With DFT (r2SCAN), we obtain for RuCoCu2Al6 (space group P3m1) a volume of 14.5 Å³/atom.
With SevenNet-l3i5 (machine-learned potential), we obtain for URh2Si2 (space group Fmmm) (+2.25% (110) biaxial strain) an energy relative to the unstrained cell of 14.35 meV/atom and a mean in-plane stress, positive in tension of 6.027 GPa.
With hybrid DFT (HSE06), we obtain for Zr2CrHf2Mn (space group Cmcm) (same cell size and shape as Zr2CrTi2Mn) (remark: doubtful: it relaxed to a cell whose proportions differ from the given one's by over 8%) a calculated band gap of 0.00 eV.
With SevenNet-0 (machine-learned potential), we obtain for Pb2LaBiO6 (space group C2/m) a shear modulus (Hill average) of 33.25 GPa, a Young's modulus (Hill average) of 89.67 GPa, a Poisson's ratio (Hill average) of 0.348, a longitudinal speed of sound in a polycrystal of 4.110 km/s, a transverse speed of sound in a polycrystal of 1.983 km/s and an elastic Debye temperature of 258.8 K.
Calculations on PbSnO3 (space group C2/m) (+1.5% (001) biaxial strain, out-of-plane dimension fixed) with hybrid DFT (HSE06) (remark: doubtful: the k-points may have missed a band edge, or a crossing of bands) yield a calculated band gap of 3.07 eV. In the lab, unstrained PbSnO3 (Fd-3m) shows a band gap of 2.8 eV (powder, UV-vis diffuse reflectance).
Calculations on HfRh (space group P4/mmm) with DFT-PBEsol yield a density of states within about 0.2 eV of the Fermi level of 0.948 states/eV per atom and a mean Fermi velocity of 5.083 10⁵ m/s.
Calculations on HfTiAg (space group P4/mmm) with DFT-PBEsol yield a volume of 18.2 Å³/atom.
With WC, we obtain for PtS (space group P42/mmc) (-0.75% (001) biaxial strain) a volume of 18.3 Å³/atom. Measurements on unstrained PtS (P42/mmc) find a volume of 18.36 Å³/atom (diffraction).
Calculations on NaSnF2Br (space group P21/m) with TM yield an electron effective mass of 0.67 m_e.
With r²SCAN+D3(BJ), we obtain for AsTe (space group C2/c) (at a pressure of 3 GPa) a density of states within about 0.4 eV of the Fermi level of 0.242 states/eV per atom.
Calculations on TiPd2 (space group I4/mmm) (at a pressure of 10 GPa) with DFT (r2SCAN) yield a density of states within about 0.2 eV of the Fermi level of 0.617 states/eV per atom and a mean Fermi velocity of 3.547 10⁵ m/s.
With TPSS, we obtain for MgPdAu6 (space group I4/mmm) a reflectance at 589 nm of 59.26 %, a refractive index at 589 nm of 1.779, an extinction coefficient at 589 nm of 3.121, a refractive index at 193 nm of 1.444 and an extinction coefficient at 193 nm of 1.493.
With DFT-PBEsol, we obtain for Ru2IrO6 (space group P-3m1) (+0.8% (0001) biaxial strain) a volume of 9.4 Å³/atom.
With DFT-PBEsol, we obtain for VMnFeMg (space group F-43m) (remark: doubtful) a density of states within about 0.4 eV of the Fermi level of 0.874 states/eV per atom, a spin polarisation near the Fermi level of -62.39 % and a largest spin moment on one atom of 1.870 μB.
Calculations on Mn3Co2Ni7 (space group Pmmm) with DFT-PBEsol yield a magnetic moment of 1.13 μB/atom.
With DFT-PBEsol, we obtain for ScPd6Si2 (space group P-62m) a bulk modulus of 172 GPa.